Computed values

r²SCAN+D3(BJ) run on monoclinic WMo2S6 (space group Cm, No. 8) finished: formation energy = -1.05 eV per atom
rev-vdW-DF2 run on hexagonal WS2 (space group P63/mmc, No. 194), two-dimensional crystal, 2 layers finished: electron affinity = 4.11 eV [measured: WS2 (R3m): electron affinity 3.62 eV (film, 1 layer, inverse photoemission with UPS)]
PBE run on rhombohedral YbTlSSe (11-20) (space group R3m, No. 160), 8.4 Å film (remark: 4f levels left out) finished: ionization potential = 5.03 eV
SevenNet-0+D3(BJ) (machine-learned potential) run on In4GaAs2Sb3 (space group Cm) finished: elastic Debye temperature = 166.0 K